When a CuPt-ordered In2AsSb(11-20) slab (4.5 Å film) is calculated with PBEsol+D3, the computed band gap is 1.34 eV. Experiment gives InAs0.50Sb0.50 (alloy, zinc blende, F-43m) a band gap of 0.11 eV (film, 5 K, magneto-infrared transmission). When Ag at the Mo position in NbWMo in No. 156 (11.1% Ag) is calculated with rSCAN, the density of states within about 0.4 eV of the Fermi level is 0.604 states/eV per atom. When Cd8Te3Se5 in No. 8 is calculated with PET-MAD-S 1.6+D3(BJ) (machine-learned potential), the volume is 30.6 Å³ per atom. We ran DFT-PBE on Sb substituting for Si (site 2 of 3) in 6H-SiC in P63mc (1 in 24) (remark: doubtful) and found that its substitution energy is 4.46 eV. When Pb5S3Se2 in No. 166 is calculated with DFT-PBEsol, the energy of formation is -0.55 eV per atom. We ran DFT (LDA) on a neutral Nb vacancy in Hf3Nb2Ga3 in P63/mcm (32-atom cell) and found that its density of states within about 0.4 eV of the Fermi level is 0.676 states/eV per atom. When an α-quartz silicon dioxide(0001) slab (5.4 Å film) is calculated with HSE06@PBE, the computed smallest direct gap is 5.442 eV. Experimentally, bulk SiO2 (P42/mnm) has an optical gap of 8.75 eV (single crystal, 290 K, optical absorption threshold). We ran Stillinger-Weber (force field) on HgZnSeTe in No. 156 (remark: without LO-TO splitting) and found that its top optical phonon is 291 cm⁻¹.